Task: estimate the DFT (PBEsol) result for the (100) surface plane of ordered Mg0.5Cd0.5F2 (#65) (3.5 Å thick film).
Answer: surface energy 0.78 J/m^2

Q: What does PET-OMAD-S (machine-learned potential) give for the (001) surface plane of rock-salt rubidium chloride (#225) (16.4 Å thick film)?
A: The surface energy is 0.11 J/m^2.

Task: estimate the TPSS result for WHfTiVO8 (#3).
Answer: theoretical VBM–CBM gap 0.00 eV

Q: What does PBE+D3(BJ) give for NbMo3S8 (Pmm2)?
A: The D(E) averaged from about 0.4 eV below to about 0.4 eV above EF is 0.239 states/eV per atom.

Q: What does PBE+D3(BJ) give for a 2D form of ordered MoS0.5Se1.5 (#8) (2 layers thick)?
A: The cleaving energy is 0.57 J/m^2.

Q: What does DFT (PBEsol) give for the (110) surface plane of rock-salt lanthanum antimonide (9.1 Å thick film) (remark: doubtful)?
A: The D(E) averaged from about 0.2 eV below to about 0.2 eV above EF is 0.216 states/eV per atom.

Q: What does MACE-MPA-0 (machine-learned potential) give for TaMoN2 (#44)?
A: The compression modulus is 393 GPa.

Task: estimate the DFT (PBEsol) result for cobalt on a lattice site (Co_Au) in fcc gold (Co doping level: 6.25%).
Answer: D(E) averaged from about 0.4 eV below to about 0.4 eV above EF 0.493 states/eV per atom, spin polarization around the Fermi energy -40.65 %, total spin magnetic moment of the cell 1.827 Bohr magnetons and maximum site-projected spin moment 1.807 Bohr magnetons

Task: estimate the DFT (PBEsol) result for C substituting for N (site 2 of 8) in TiGe3Si2N8 (Pm) (1 in 24).
Answer: total spin magnetic moment of the cell 1 Bohr magnetons and maximum site-projected spin moment 0.323 Bohr magnetons

Task: estimate the SevenNet-0 (machine-learned potential) result for the (010) surface plane of IrPd2NiGe2 (#11) (3.8 Å thick film).
Answer: surface energy 1.37 J/m^2

Task: estimate the DFT-LDA result for an arsenic atom occupying a silicon lattice site (As_Si) in CoNiSi4 (#123) (-1% equibiaxial strain parallel to (001), As doping level 25%).
Answer: D(E) averaged from about 0.4 eV below to about 0.4 eV above EF 0.308 states/eV per atom

Task: estimate the GFN1-xTB (tight binding) result for Sn5SiGe6 (#157).
Answer: compression modulus 68 GPa

Task: estimate the DFT (PBE) result for YSc2Al3N6 (#8).
Answer: ΔEf -1.33 eV atom⁻¹

Task: estimate the PBE+SOC result for the (11-20) surface plane of WZ aluminum arsenide (10.0 Å thick film).
Answer: E_vac − E_VBM 5.36 eV
Experimentally, AlAs (F-43m) has an ionisation energy of 6 eV.

Q: What does MACE-MPA-0 (machine-learned potential) give for Ag2In3 (#164)?
A: The cell volume per atom is 23.8 Å³ per atom.

Q: What does DFT (PBEsol) give for BeFeCoSi (#216)?
A: The cell parameter a is 5.314 Å, the mass density is 6.722 g/cm3, the mean NN distance is 2.301 Å and the minimum interatomic distance is 2.301 Å.

Task: estimate the PBE+D3(BJ) result for a 2D form of HfSSe (#11) (2 layers thick).
Answer: mean NN distance 2.579 Å, thickness d from the bottommost to the topmost atom 9.238 Å and average interlayer distance d 6.010 Å

Task: estimate the DFT (PBEsol) result for the (11-20) surface plane of WC-type tantalum nitride (8.8 Å thick film).
Answer: workfunction 4.49 eV
Experiment gives TaN (phase not stated) a work function of 4.3 eV (film, approximate, gate metal).

Task: estimate the r2SCAN+D3(BJ) result for a 2D form of ordered W0.5Mo0.5SSe (#6) (2 layers thick).
Answer: electron affinity (EA) 4.08 eV

Task: estimate the PET-OMat-S (machine-learned potential) result for PbCdTe2 (R-3m).
Answer: cell volume per atom 32.0 Å³ per atom

Task: estimate the PBE0@PBE result for GaAl2N3 (Cm).
Answer: theoretical VBM–CBM gap 5.15 eV
In experiments on GaAl2N3 (alloy, P63mc), the band gap is 4.87 eV (film, optical transmittance and reflectance).

Q: What does SevenNet-0 (machine-learned potential) give for a 2D form of ordered MnSe0.75Te0.25 (#38) (1L) (remark: doubtful: it includes the strain energy of another functional's geometry)?
A: The ΔEf is -0.29 eV atom⁻¹.

Task: estimate the rSCAN result for the (11-20) surface plane of SrGaSiH (#156) (4.2 Å thick film).
Answer: electron affinity (EA) 3.18 eV

Task: estimate the PBE+D3(BJ) result for a 2D form of BiSbSeTe2 (#10) (2 layers thick).
Answer: electron effective mass 0.09 m_e